Compound  Symmetry  Case  experimental value  Functional  Result
cubic cesium hexaiodostannate  Fm-3m, No. 225  -  a = 11.642 Å (cubic K2PtCl6 type, 300 K, powder XRD)  DFT-PBE  lattice constant a 12.05 Å; density 4.353 g/cm³; mean distance to the nearest neighbour 3.211 Å; shortest distance from I to its first shell of neighbours 2.911 Å; longest distance from I to its first shell of neighbours 2.911 Å
V4Al6O15  P1  -  -  PBE+U  lattice constant a 7.479 Å; lattice constant b 7.663 Å; lattice constant c 7.665 Å
Fe9PtPd2  P4/mmm  +1% biaxial strain in the (001) plane  -  DFT-PBEsol  lattice constant a 3.721 Å; lattice constant c 10.86 Å; density 10.06 g/cm³; mean distance to the nearest neighbour 2.591 Å; shortest distance from Fe to its first shell of neighbours 2.588 Å; longest distance from Fe to its first shell of neighbours 2.631 Å
Sc2AlN3  P-3m1  +0.8% uniaxial strain along [0001]  -  DFT-PBEsol  lattice constant a 3.074 Å; lattice constant c 7.545 Å; density 4.274 g/cm³; mean distance to the nearest neighbour 2.159 Å; shortest distance from Al to its first shell of neighbours 2.106 Å; longest distance from Al to its first shell of neighbours 2.106 Å
A15 Cr₃Ge  -  -  a = 4.623 Å (β-W type), density = 7.68 g/cm³ (cubic)  DFT-PBEsol  lattice constant a 4.527 Å; density 8.182 g/cm³; mean distance to the nearest neighbour 2.330 Å
monoclinic Hg₄S₅Se₃Zn₄  Cm, No. 8  under uniaxial strain of +2% in the [100] direction  -  DFT-PBEsol  lattice constant a 15.35 Å; lattice constant b 4.003 Å; lattice constant c 14.03 Å; density 6.447 g/cm³; mean distance to the nearest neighbour 2.406 Å; shortest distance from Hg to its first shell of neighbours 2.530 Å
K3V3C2O12  P31m  -  -  PBE+U  lattice constant a 8.737 Å; lattice constant c 3.799 Å
trigonal HfN₃Ti₂  P-3m1, No. 164  under uniaxial strain of -1.5% in the [0001] direction  -  DFT-PBEsol  lattice constant a 3.072 Å; lattice constant c 7.311 Å; density 8.787 g/cm³; mean distance to the nearest neighbour 2.139 Å; shortest distance from N to its first shell of neighbours 2.112 Å; longest distance from N to its first shell of neighbours 2.193 Å
Ge15Si  Pm  at 1 GPa  -  DFT-PBEsol  lattice constant a 6.887 Å; lattice constant b 3.989 Å; lattice constant c 13.06 Å; density 5.171 g/cm³; mean distance to the nearest neighbour 2.434 Å; shortest distance from Si to its first shell of neighbours 2.406 Å
BiSb₅Se₉  -  2D slab  -  DFT-PBEsol  lattice constant a 6.961 Å; mean distance to the nearest neighbour 2.818 Å; height between the outermost atoms 6.866 Å; shortest distance from Se to its first shell of neighbours 2.756 Å; longest distance from Se to its first shell of neighbours 2.999 Å
rock-salt lithium fluoride  -  -  a = 4.02 Å (sodium chloride structure, 298 K), density = 2.64 g/cm³ (cubic, 298 K)  DFT (r2SCAN)  lattice constant a 3.979 Å; density 2.735 g/cm³; mean distance to the nearest neighbour 1.989 Å
monoclinic gallium(III) oxide  -  under uniaxial strain of +3% in the [010] direction  Ga2O3 (C2/m): a = 4.982, c = 13.433 Å (298 K, on the paper's own axes); unstrained Ga2O3 (β, C2/m): density = 5.88 g/cm³ (X-ray density)  DFT-PBEsol  lattice constant a 12.09 Å; lattice constant b 3.142 Å; lattice constant c 5.818 Å; density 5.809 g/cm³; mean distance to the nearest neighbour 1.868 Å; shortest distance from O to its first shell of neighbours 1.840 Å
tetragonal AlH₄Tl  I4/mcm, No. 140  ε_biax = +3% in the (001) plane  -  DFT-PBE  lattice constant a 5.054 Å; lattice constant c 11.89 Å; density 5.151 g/cm³; mean distance to the nearest neighbour 1.925 Å; shortest distance from Al to its first shell of neighbours 1.712 Å; longest distance from Al to its first shell of neighbours 1.797 Å
β-zirconium nitride chloride  -  ε_biax = -3% in the (0001) plane  unstrained ZrNCl (R-3m): a = 3.605, c = 27.672 Å (single crystal, single-crystal X-ray diffraction)  r²SCAN+D3(BJ)  lattice constant a 3.496 Å; lattice constant c 28.18 Å; density 4.699 g/cm³; mean distance to the nearest neighbour 2.295 Å; shortest distance from N to its first shell of neighbours 2.078 Å; longest distance from N to its first shell of neighbours 2.228 Å
monoclinic AuI₄In  C2/m, No. 12  at a pressure of 1 GPa  -  PBE+D3(BJ)  lattice constant a 13.34 Å; lattice constant b 4.186 Å; lattice constant c 7.241 Å; density 6.838 g/cm³; mean distance to the nearest neighbour 2.929 Å; shortest distance from I to its first shell of neighbours 2.911 Å
orthorhombic Co₆Fe₅SmTi  Imm2, No. 44  -  -  DFT-PBE  lattice constant a 4.670 Å; lattice constant b 8.501 Å; lattice constant c 8.426 Å
orthorhombic N₅Sc₄Y  Immm, No. 71  ε_biax = -2% in the (100) plane  -  DFT-PBE  lattice constant a 3.280 Å; lattice constant b 4.524 Å; lattice constant c 15.95 Å; density 4.754 g/cm³; mean distance to the nearest neighbour 2.246 Å; shortest distance from Sc to its first shell of neighbours 2.236 Å
Pb5Ge2Si5  P3m1  at 6 GPa  -  DFT (LDA)  lattice constant a 3.682 Å; lattice constant c 24.26 Å; density 7.706 g/cm³; mean distance to the nearest neighbour 2.496 Å; shortest distance from Pb to its first shell of neighbours 2.607 Å; longest distance from Pb to its first shell of neighbours 3.193 Å
CoNiSi4  R-3m  +4.5% uniaxial strain along [0001]  -  DFT-PBE  lattice constant a 3.763 Å; lattice constant c 19.51 Å; density 4.787 g/cm³; mean distance to the nearest neighbour 2.336 Å; shortest distance from Ni to its first shell of neighbours 2.352 Å; longest distance from Ni to its first shell of neighbours 2.434 Å
BNO₂  -  2D slab, uniaxially strained in-plane by +1%, normal to a shortest lattice vector  -  DFT-PBEsol  lattice constant a 2.334 Å; lattice constant b 2.777 Å; mean distance to the nearest neighbour 1.433 Å; height between the outermost atoms 2.617 Å; shortest distance from O to its first shell of neighbours 1.369 Å; longest distance from O to its first shell of neighbours 1.498 Å
rhombohedral AgF₂Li  R-3m, No. 166  -  -  DFT-PBEsol  lattice constant a 2.931 Å; lattice constant c 17.34 Å; density 5.900 g/cm³; mean distance to the nearest neighbour 2.129 Å
Sc2PbS4  Pnma  +1.2% biaxial strain in the (001) plane  Sc2PbS4 (Pnma): a = 11.659, b = 3.753, c = 13.693 Å (diffraction, on the paper's own axes); unstrained Sc2PbS4 (orthorhombic): density = 4.711 g/cm³ (X-ray density)  DFT-PBEsol  lattice constant a 11.72 Å; lattice constant b 3.773 Å; lattice constant c 13.46 Å; density 4.748 g/cm³; mean distance to the nearest neighbour 2.617 Å; shortest distance from S to its first shell of neighbours 2.519 Å
orthorhombic BaO₆PbZr₂  Amm2, No. 38  -  -  DFT-PBEsol  lattice constant a 4.158 Å; lattice constant b 8.357 Å; lattice constant c 8.372 Å; density 7.111 g/cm³; mean distance to the nearest neighbour 2.174 Å; shortest distance from O to its first shell of neighbours 2.014 Å
CoNiO₄  -  2D slab  -  DFT-PBEsol  lattice constant a 2.788 Å; lattice constant b 4.827 Å; mean distance to the nearest neighbour 1.854 Å; height between the outermost atoms 1.859 Å
monoclinic Cu₇InO₄  P2/m, No. 10  under uniaxial strain of +2% in the [001] direction  -  DFT-PBEsol  lattice constant a 4.226 Å; lattice constant b 5.726 Å; density 6.259 g/cm³; mean distance to the nearest neighbour 1.893 Å; shortest distance from Cu to its first shell of neighbours 1.830 Å; longest distance from Cu to its first shell of neighbours 1.872 Å
trigonal ordered Hg₀.₅Cd₀.₅Se  P3m1, No. 156  -  -  DFT-PBEsol  lattice constant a 4.329 Å; lattice constant c 7.062 Å; density 6.822 g/cm³; mean distance to the nearest neighbour 2.647 Å; shortest distance from Cd to its first shell of neighbours 2.641 Å; longest distance from Cd to its first shell of neighbours 2.650 Å
monoclinic TaW₇  C2/m, No. 12  ε_biax = -1.5% in the (001) plane  -  DFT-PBEsol  lattice constant a 10.35 Å; lattice constant b 8.822 Å; lattice constant c 2.783 Å; density 19.48 g/cm³; mean distance to the nearest neighbour 2.691 Å; shortest distance from W to its first shell of neighbours 2.684 Å
Zr2CoAg  Amm2  -1.5% biaxial strain in the (010) plane  -  DFT-PBE  lattice constant a 4.178 Å; lattice constant b 3.403 Å; lattice constant c 10.39 Å; density 7.851 g/cm³; mean distance to the nearest neighbour 2.633 Å; shortest distance from Ag to its first shell of neighbours 2.763 Å
Fe5Ir7B3  Pmma  -  -  DFT-PBE  lattice constant a 11.25 Å; lattice constant b 2.810 Å; lattice constant c 11.70 Å
rhombohedral copper(I) oxide  R-3m, No. 166  -  Cu2O (cubic, Pn-3m): density = 6.04 g/cm³  DFT-PBEsol  lattice constant a 6.317 Å; lattice constant c 10.53 Å; density 3.919 g/cm³; mean distance to the nearest neighbour 1.837 Å; shortest distance from O to its first shell of neighbours 1.828 Å; longest distance from O to its first shell of neighbours 1.882 Å
AlTaO4  Pbcn  -  a = 4.473, b = 11.308, c = 4.775 Å (diffraction, on the paper's own axes), density = 7.47 g/cm³ (alumotantite)  DFT-PBEsol  lattice constant a 4.474 Å; lattice constant b 11.30 Å; lattice constant c 4.767 Å; density 7.495 g/cm³; mean distance to the nearest neighbour 1.891 Å; shortest distance from Ta to its first shell of neighbours 1.919 Å
rhombohedral S₃SbTl₃  R3m, No. 160  -  a = 9.519, c = 7.364 Å (diffraction)  DFT-PBEsol  lattice constant a 9.344 Å; lattice constant c 7.353 Å; density 7.446 g/cm³; mean distance to the nearest neighbour 2.682 Å; shortest distance from S to its first shell of neighbours 2.456 Å; longest distance from S to its first shell of neighbours 2.456 Å